Formula, Space group, System, Method, Remark, Volume per atom [Å³/atom], lab value
B2 MnPd, -, -, MACE-MPA-0 (machine-learned potential), not the ground state, 15.2, volume = 15.63 Å³/atom (diffraction)
Fe2Ni, P-3m1, -, PET-OMat-S (machine-learned potential), -, 11.5, -
CdSeO3 (cadmium selenite), Pnma, -, GGA-PBE, -, 12.4, "volume = 13.43 Å³/atom (298 K, diffraction)"
AgCoZn2, P4/mmm, -1% biaxial strain in the (001) plane, PET-MAD-S 1.6 (machine-learned potential), -, 13.4, -
Ba2O6RuSn, P4/mmm, -, PET-OMat-S (machine-learned potential), -, 14.0, -
FeMn2O3, P2/m, -2.25% biaxial strain in the (001) plane, GGA-PBE, -, 10.3, -
Ge2Hg3MgSe8, C2, -0.8% biaxial strain in the (001) plane, PBEsol+D3(BJ), -, 24.7, -
Ba2BiNbO6, P4/mmm, at 6 GPa, PET-MAD-S 1.6 (machine-learned potential), -, 15.0, -
NiAs-type molybdenum mononitride, P63/mmc, -0.75% biaxial strain in the (11-20) plane, GGA-PBE, -, 10.0, unstrained MoN (P63mc): volume = 10.01 Å³/atom (diffraction)
CN2NbZr2, Immm, -, GGA-PBEsol, -, 11.6, -
Al2GaSb3, P3m1, -, LDA, -, 28.2, -
Sn2Si3, Imm2, -, PET-OMAD-S (machine-learned potential), -, 25.3, -
Fe4MgNiO8, F-43m, -, PET-OMat-S (machine-learned potential), -, 10.2, -
GeO8Si2Zr, Amm2, at 1.5 GPa, PET-OMat-S (machine-learned potential), doubtful: it relaxed to a cell whose proportions differ from the given one's by over 8%, 10.8, -
CdZnTe2, P3m1, +1.5% uniaxial strain along [11-20], GGA-PBE, -, 33.0, -
C2MgSc2, P-6m2, -, PET-OMat-S (machine-learned potential), -, 15.8, -
h-boron nitride, P63/mmc, -, GFN1-xTB (tight binding), -, 9.2, volume = 9.04 Å³/atom (diffraction)
CuRuTaTi, F-43m, -0.8% biaxial strain in the (001) plane, PET-OMAD-S (machine-learned potential), -, 14.7, -
As7Ga7InP, Cm, +1% biaxial strain in the (001) plane, GGA-PBE, -, 24.4, -
Mg3ZnO4, R-3m, -, PET-OMat-S+D3(BJ) (machine-learned potential), -, 9.5, -
AlIn5Sb6, Cm, -, GGA-PBEsol, -, 33.7, -
HfSi6Ta2, C222, +0.8% biaxial strain in the (010) plane, PET-OMat-S (machine-learned potential), -, 15.4, -
CdMnSe2, R-3m, +1.2% biaxial strain in the (0001) plane, MACE-MPA-0 (machine-learned potential), -, 22.5, -
CoNiO2, R-3m, -0.75% uniaxial strain along [0001], PET-OMat-S (machine-learned potential), -, 9.6, -
Zr6CN5, P2/m, +1.2% uniaxial strain along [100], GGA-PBEsol, -, 12.0, -
L12 AuCu3, -, +0.8% biaxial strain in the (001) plane, GGA-PBEsol, -, 13.0, unstrained AuCu3 (Pm-3m): volume = 13.08 Å³/atom (diffraction)
LiMnO2, P-1, -3% biaxial strain in the (001) plane, MACE-MPA-0+D3(BJ) (machine-learned potential), -, 9.1, unstrained LiMnO2 (Pmmn): volume = 9.23 Å³/atom (diffraction)
NiPt, P2, +1.6% uniaxial strain along [001], MEAM (force field), -, 13.2, -
S3SeSn2, Cm, -, PBE+D3(BJ), -, 23.3, -
Pb2HfSnO6, Pmm2, +1.2% biaxial strain in the (001) plane, GGA-PBEsol, -, 14.1, -
O8SnZr3, Pm-3m, -, r²SCAN, -, 11.0, -
hcp indium metal, P63/mmc, -, GGA-PBE, -, 27.8, In (I4/mmm): volume = 26.14 Å³/atom (diffraction)